| Formula | Symmetry | Functional | Shear modulus [GPa] | Young's modulus [GPa] | experiment |
|---|---|---|---|---|---|
| Al3Be2Co3Ni2Rh6 | P4/mmm | GGA-PBEsol | 106 | 276 | - |
| nickel oxide | P6_3/mmc | r²SCAN+U | 99 | 258 | NiO (Fm-3m): shear modulus = 90.8 GPa (at 298 K, from the elastic constants), Young's modulus = 220 GPa (298 K, fully dense) |
| Ba3Ir2O12Sc2 | Pn-3m | r²SCAN | 93 | 232 | - |
| SrFe2O3(OH)2·9H2O | P-1 | r²SCAN+rVV10 | 12 | 31 | - |
| Fe5Pt3 | Cmmm | GGA-PBEsol | 80 | 212 | - |
| Fe2Ge3LiRh4Ti2 | P-3m1 | GGA-PBEsol | 83 | 221 | - |
| Hf3FeCo2N | P4mm | r²SCAN | 92 | 234 | - |
| B2Be2Pt | Aea2 | r²SCAN | 142 | 350 | - |
| AlFe6VZr4 | P-3m1 | GGA-PBEsol | 73 | 191 | - |
| Ag2CdGeTe4 | I-4 | r²SCAN+rVV10 | 14 | 37 | - |
| wurtzite aluminum nitride | P6_3mc | r²SCAN | 133 | 329 | shear modulus = 137 GPa (ceramic, 298 K), Young's modulus = 350 GPa (hexagonal, ceramic) |
| Mg2Se4Si | I-4 | r²SCAN+rVV10 | 19 | 48 | - |
| Mn2SnZn | Cmcm | r²SCAN+rVV10 | 30 | 80 | - |
| Si3PF | Cmc21 | r²SCAN+rVV10 | 23 | 56 | - |
| BCoV | Pnma | r²SCAN | 160 | 405 | - |
| SnSb2Te | R-3m | r²SCAN+rVV10 | 20 | 50 | - |
| Fe5Ga6Pd | Immm | r²SCAN | 59 | 155 | - |
| LiN4YZr2 | R-3m | r²SCAN+rVV10 | 88 | 219 | - |
| FeOsO4 | P-421m | r²SCAN+U | 96 | 252 | - |
| Hf4Mn5NiSi2 | Amm2 | r²SCAN | 109 | 253 | - |
| MgNi3P2 | Amm2 | r²SCAN | 47 | 127 | - |
| Be4LiN3 | R-3m | r²SCAN | 143 | 332 | - |
| BiCdNa | P6_3mc | r²SCAN+rVV10 | 19 | 48 | - |
| Cr3Pt4Ga | P4/mmm | r²SCAN | 95 | 244 | - |